Simulation summary

CdHgS2 [R3m] by PBE+D3(BJ) => average volume per atom 26 Å^3/atom
sillimanite (Al2SiO5), +2% uniaxial strain along [001] by rigid-ion Morse (force field) => average volume per atom 10 Å^3/atom [measured: unstrained Al2SiO5 (Pnma): volume = 10.37 Å³/atom (diffraction)]
Ba2YInSe5 [Cmc21, no. 36], +1% biaxial strain in the (001) plane by PBEsol => average volume per atom 29 Å^3/atom [measured: unstrained Ba2YInSe5 (Cmc21): volume = 29.37 Å³/atom (153 K, diffraction)]
ordered Zr0.5Ti0.5O2 [I-4m2, no. 119], -1.2% uniaxial strain along [110] by PBEsol => average volume per atom 13 Å^3/atom
ordered Sc0.5In0.5N [R-3m, no. 166], +1.6% biaxial strain in the (0001) plane by PW91 => average volume per atom 13 Å^3/atom
Ti4C3N [R-3m, no. 166] by PBEsol => average volume per atom 10 Å^3/atom
9R-BaGeO3 [R-3m] by PBEsol => average volume per atom 13 Å^3/atom
ε-FeSi-type NiSi by PBE => average volume per atom 12 Å^3/atom [measured: NiSi (Pnma): volume = 12.10 Å³/atom (diffraction)]
Ga2AlAs3 [Imm2] by GFN1-xTB (tight binding) => average volume per atom 23 Å^3/atom
LaYCo6Sn4 [P6/mmm] by PBE => average volume per atom 18 Å^3/atom
ZnSnN2 [R3m] by PBE => average volume per atom 14 Å^3/atom
HfZr [P-6m2], at 1.5 GPa by PET-OMAD-S (machine-learned potential) => average volume per atom 22 Å^3/atom
FeSb2 [Pnnm] by PBEsol => average volume per atom 19 Å^3/atom [measured: volume = 20.94 Å³/atom (diffraction)]
GeSiN2O [Cm, no. 8], +1.2% uniaxial strain along [001] by PBEsol => average volume per atom 13 Å^3/atom
GaAlN2 [P3m1], P3m1 order with 33% unlike pairs by PBEsol => average volume per atom 11 Å^3/atom
cassiterite (SnO2), at 4 GPa by LDA => average volume per atom 12 Å^3/atom [measured: SnO2 (P42/mnm) at ambient pressure: volume = 11.92 Å³/atom (diffraction)]